DFT results

Task: estimate the r²SCAN result for Mg5ZnS6 [P4/mmm].
Answer: shear modulus (Hill average) 56.62 GPa, Young's modulus (Hill average) 138.1 GPa, elastic constant C11 159.6 GPa, elastic constant C12 37.97 GPa and elastic constant C13 48.13 GPa

Q: What does SevenNet-l3i5 (machine-learned potential) give for tetragonal ordered Mn3Sn0.5Ge0.5 [P4/mmm, No. 123] (+1% uniaxial deformation along [100]) (remark: not the ground state)?
A: The energy relative to the unstrained cell is 0.599 meV/atom and the uniaxial stress, positive in tension is 1.394 GPa.

Q: What does PBE give for anatase HfO2 (remark: without LO-TO splitting)?
A: The top optical phonon is 639 cm⁻¹.
In the lab, HfO2 (P21/c) shows a highest zone-centre phonon of 773 cm⁻¹ (Raman scattering).

Task: estimate the PBEsol result for orthorhombic O6 Pb1 Sr1 Zr2 [Pmm2, No. 25] (remark: doubtful).
Answer: hole mass (harmonic mean over directions) 1.869 m_e

Task: estimate the PBE+D4 result for orthorhombic Al1 As3 Ga2 [Imm2, No. 44] ([010] axis strained by +3%, remaining dimensions unchanged).
Answer: computed band gap 0.67 eV

Task: estimate the MACE-MPA-0 (machine-learned potential) result for cubic Al1 Fe1 La2 O6 [Fm-3m, No. 225].
Answer: bulk modulus 163 GPa

Task: estimate the PBE result for monoclinic Ag1 As3 Cu4 S4 [Pm, No. 6].
Answer: density of states within about 0.4 eV of the Fermi level 0.326 states/eV per atom

Q: What does PBE give for Mn3PdN [P-4m2] (on the lattice of Mn3AgN)?
A: The net moment is 0.00 μB per atom.

Task: estimate the GFN1-xTB (tight binding) result for rhombohedral Co3 Ni1 Si8 [R-3m, No. 166].
Answer: volume 13.9 Å³ per atom

Task: estimate the PBEsol+SOC result for orthorhombic Pt1 Se4 W1 [Pmn2_1, No. 31].
Answer: density of states within about 0.4 eV of the Fermi level 0.548 states/eV per atom

Task: estimate the PET-MAD-S 1.6 (machine-learned potential) result for orthorhombic Hf1 Pt1 Si1 [Pnma, No. 62].
Answer: shear modulus (Hill average) 84.83 GPa and Young's modulus (Hill average) 219.5 GPa

Task: estimate the LAK result for Zr3V2N5 [Immm].
Answer: computed band gap 0.00 eV